SnGeTe₂ [C2/m, no. 12], C2/m ordering by r2SCAN -> heat of formation -0.1 eV/atom
Zr₂PtAg [P4/mmm, no. 123] by PBEsol -> heat of formation -0.5 eV/atom
MnP-type IrSi [Pnma] by SevenNet-l3i5 (machine-learned potential) -> heat of formation -0.7 eV/atom; vs experiment: formation enthalpy = -128.8 kJ/mol (powder, high-temperature direct synthesis calorimetry)
RbTi₂CP [P4mm, no. 99] by PBEsol -> heat of formation -0.4 eV/atom
Si₂As₂O [Cmc2₁, no. 36] by r2SCAN (remark: doubtful: it includes the strain energy of another functional's geometry) -> heat of formation -0.7 eV/atom
zinc-blende SiGe by PBEsol -> heat of formation 0.0 eV/atom
Ga₄P₃As [Pmm2, no. 25] by PET-MAD-S 1.6 (machine-learned potential) -> heat of formation -0.5 eV/atom
NaTl-type LiCd [Fd-3m] by PET-OMat-S (machine-learned potential) -> heat of formation -0.3 eV/atom